Compound & Space group & System & Functional & Remark & Result & experiment \\
\hline
NbCrN2 & P4/mmm & +3% uniaxial strain along [100] & LDA & - & magnetic moment 0.6 μB/atom & - \\
Ag$_6$CS & No. 187 & - & PET-OMAD-S (machine-learned potential) & - & E$_{form}$ 0.7 eV/atom & - \\
Zr$_3$HfO$_8$ & No. 111 & - & PBEsol & - & a-axis lattice constant 5.060 Å; c-axis lattice parameter 5.165 Å; crystal density 7.284 g cm⁻³; average nearest-neighbor distance 2.066 Å & - \\
Ge2SiC & P-4m2 & -1% biaxial strain in the (100) plane & r2SCAN & - & volume 16 Å^3/atom & - \\
TiGeO$_4$ & No. 14 & uniaxially strained by -1.5% along [100] & PET-MAD-S 1.6+D3(BJ) (machine-learned potential) & - & volume 10 Å^3/atom & - \\
Hf3SnO8 & Cmmm & - & LDA (VWN) & - & calculated smallest direct gap 1.935 eV & - \\
Al$_5$P$_2$As$_2$Sb & No. 44 & - & SevenNet-l3i5+D3(BJ) (machine-learned potential) & - & Voigt–Reuss–Hill shear modulus 30.75 GPa; Hill-averaged Young's modulus 80.77 GPa; Poisson's ratio (Hill) 0.314; Vickers hardness (empirical model) 4.643 GPa; longitudinal wave velocity of the polycrystalline aggregate 5.766 km/s; v$_t$ (polycrystal) 3.006 km/s & - \\
LaSbSc$_2$O$_6$ & No. 155 & under 16 GPa & PET-MAD-S 1.6 (machine-learned potential) & - & volume 12 Å^3/atom & - \\
CuAu-type GaInP$_2$ & - & - & LDA & - & volume 22 Å^3/atom & - \\
KLaTi2O6 & Amm2 & +2% uniaxial strain along [001], other dimensions held & PBEsol+U & - & calculated smallest direct gap 2.890 eV & - \\
GaIn$_4$P$_5$ & No. 8 & - & PET-OMat-S+D3(BJ) (machine-learned potential) & - & E$_{form}$ -0.2 eV/atom & - \\
Ti₂NbHfO₈ & No. 47 & - & SevenNet-0 (machine-learned potential) & - & B$_0$ 209 GPa & - \\
BiSb & No. 225 & - & PET-OMat-S (machine-learned potential) & - & total-energy difference E − E_R3m 47.07 meV per atom & - \\
MgSiTe₃ & #8 & under 1.5 GPa & rVV10 & doubtful & density of states within about 0.2 eV of the Fermi energy 0.227 states/eV per atom & - \\
ZrTi$_2$S$_5$Se & No. 156 & - & PET-MAD-S 1.6 (machine-learned potential) & doubtful: it includes the strain energy of another functional's geometry & E$_{form}$ -1.6 eV/atom & - \\
Sn$_3$AlV$_{12}$ & No. 47 & (100)-plane biaxial strain: +0.75% & PBE & - & strain energy E$_s$ 0.375 meV per atom; mean biaxial stress (tension positive) 1.238 GPa & - \\
alpha-PbF$_2$ & - & (010)-plane biaxial strain: +0.5% & PBEsol & - & longest Pb bond length in the first coordination shell 2.615 Å; strain perpendicular to the (010) plane -0.404 % & - \\
BiAgO$_2$ & No. 12 & - & PBEsol & - & total-energy difference E − E_P4mm -167.6 meV per atom & - \\
CrTi$_2$N$_3$ & No. 15 & - & MACE-MPA-0 (machine-learned potential) & - & Voigt–Reuss–Hill shear modulus 122.1 GPa; Hill-averaged Young's modulus 311.8 GPa; maximum zone-centre phonon frequency ω$_{max}$ of the modelled cell 545.0 cm^-1; energy difference ΔE with respect to the C2/m ordered configuration -15.26 meV per atom; Poisson's ratio (Hill) 0.277; longitudinal wave velocity of the polycrystalline aggregate 8.277 km/s & - \\
B$_5$Sb$_3$As$_2$ & No. 44 & - & PET-OMat-S (machine-learned potential) & - & E$_{form}$ 0.3 eV/atom & - \\
TaNb$_2$VO$_8$ & No. 35 & (001)-plane biaxial strain: -1% & r2SCAN & - & volume 11 Å^3/atom & - \\
Ga$_2$NiRu & No. 123 & - & PET-OMat-S (machine-learned potential) & - & lowest zone-centre optic mode frequency (negative when imaginary) 114.5 cm^-1 & - \\
In$_2$Au$_3$Sb & No. 12 & - & PBE & - & volume 23 Å^3/atom & - \\
Sn$_2$Ti$_2$YSb & No. 99 & under 2 GPa & LDA & - & volume 23 Å^3/atom & - \\
HgCd$_2$BeSe$_4$ & No. 25 & - & MACE-MPA-0+D3(BJ) (machine-learned potential) & - & Voigt–Reuss–Hill shear modulus 16.42 GPa; Hill-averaged Young's modulus 44.64 GPa & - \\
In$_5$P$_4$As & No. 160 & strained +4.5% in shear between [0001] and [1-100] & GFN1-xTB (tight binding) & - & strain energy E$_s$ 3.249 meV per atom; shearing stress 0.864 GPa & - \\
zinc-blende GaP & F-43m & - & r²SCAN+D3(BJ) & - & volume 20 Å^3/atom & volume 20.24 Å³/atom (diffraction) \\
Mo$_2$WSe$_6$ & No. 156 & - & rev-vdW-DF2 & - & volume 21 Å^3/atom & - \\
CdF2 & P42/mnm & - & TPSS & doubtful: it includes the strain energy of another functional's geometry & total-energy difference E − E_P6222 -169.9 meV per atom & - \\
W$_2$TeO$_9$ & No. 164 & - & PET-OMAD-S (machine-learned potential) & - & B$_0$ 217 GPa & - \\
Ga$_2$ScYO$_6$ & No. 14 & (001)-plane biaxial strain: -1% & LDA & - & m$_h$* (harmonic average over directions) 1.144 m0 & - \\
Co5Cu & P-3m1 & -1.6% biaxial strain in the (0001) plane & MACE-MPA-0 (machine-learned potential) & - & strain energy E$_s$ 8.008 meV per atom; mean biaxial stress (tension positive) -7.590 GPa & - \\